CsK2 (P63/mmc): calculated and measured properties

### Volume
| source | value | notes |
|---|---|---|
| expt. | 87.50 Å³/atom | diffraction |
| PBE | 88.39 Å³/atom | calculated |
| MACE-MPA-0 (machine-learned potential) | 86.8 Å³/atom | calculated |
| r²SCAN+rVV10 | 89.69 Å³/atom | calculated |
| PW91 | 72.13 Å³/atom | calculated |
| r2SCAN | 92.56 Å³/atom | calculated |